Simulation summary

Ca3Co(CN)3 (P63/m); r2SCAN meta-GGA; magnetic moment per atom: 0.0 Bohr magnetons per atom
CuInO3 (#160); r2SCAN meta-GGA; formation enthalpy: -1.2 eV atom⁻¹
Mg7NiO8 (#123); r2SCAN+U; magnetic moment per atom: 0.0 Bohr magnetons per atom
ZrMo2O8 (#164); optB86b-vdW; formation enthalpy: -2.5 eV atom⁻¹
Sr4Ca11ZnO16 (#139); r2SCAN0; calculated band gap: 6.1 eV
CaIn2O4 (Pnma); HSE06 hybrid DFT; calculated minimum direct band gap: 3.53 eV; calculated Eg^SOC: 3.53 eV [observed: band gap = 3.2 eV (powder, approximate, RuO2-loaded photocatalyst), band gap = 3.88 eV (orthorhombic, powder, diffuse reflectance)]
ε-Fe5Al8(100) surface, slab: large; r2SCAN meta-GGA; ΔE_H* (r2SCAN): -0.33 eV; CH3 adsorption energy (r2SCAN): 0.10 eV; difference in adsorption energy (H minus CH3) at the r2SCAN level: -0.44 eV
Sr8Ca15ScSb16 (#8); HSEsol; largest atomic magnetic moment: 0.56 μB; saturation magnetization: 0.01 T
Lu2WO6 (#13); HSE06 hybrid DFT; calculated band gap: 4.8 eV
Hf15HgC8N8 (#1); r2SCAN meta-GGA; density: 13.09 g/cm3; E_compound − E_competing phases: 153 meV atom⁻¹; cohesive energy: 7.44 eV atom⁻¹; electronic DOS g(EF): 0.21 per eV per atom
K2Sn(SeO4)2 (#166); r2SCAN meta-GGA; formation enthalpy: -1.3 eV atom⁻¹
Ga7Rh8RuF48 (#148); r2SCAN0; density: 5.22 g/cm3; E_compound − E_competing phases: 11 meV atom⁻¹
ordered InAs0.25P0.75 (#121); r2SCAN+rVV10; volume: 26 Å³ per atom
Sb(BF4)F4 (P21/c); r2SCAN+rVV10; K0: 13 GPa
CuGeAsS(010) surface (#29); r2SCAN meta-GGA (remark: on (010), C next to Cu, H to S); DFT-r2SCAN energy of side-by-side CH4 dissociation products: 2.18 eV
PrMnO4 (I41/amd); r2SCAN+rVV10; density: 4.99 g/cm3; E_compound − E_competing phases: -19 meV atom⁻¹
BiCo2O6(11-22) surface (#162), slab: large; r2SCAN meta-GGA; ΔE_H* (r2SCAN): -2.19 eV
Mg2HgTe3 (#36); G0W0 with spin-orbit coupling; calculated band gap: 2.3 eV
Ni2ZnP(110) surface (#62), without spin polarization; r2SCAN meta-GGA; E_surf: 1.5 J/m^2
Sr3IrO6 (#14); r2SCAN+rVV10; volume: 15 Å³ per atom
Pb4Sn11VTe16 (Cm); r2SCAN+rVV10; formation enthalpy: -0.3 eV atom⁻¹
Sr3Sn2O7(100) surface (#63); the study of adsorption in HSE06+D4 (starting from r2SCAN+rVV10's structures); CO adsorption energy (HSE06+D4): -0.85 eV
TeSO4 (#9); HSE06 hybrid DFT; calculated band gap: 4.2 eV
V5B6 (#65); r2SCAN meta-GGA; density: 5.59 g/cm3; cohesive energy: 6.39 eV atom⁻¹; electronic DOS g(EF): 0.342 per eV per atom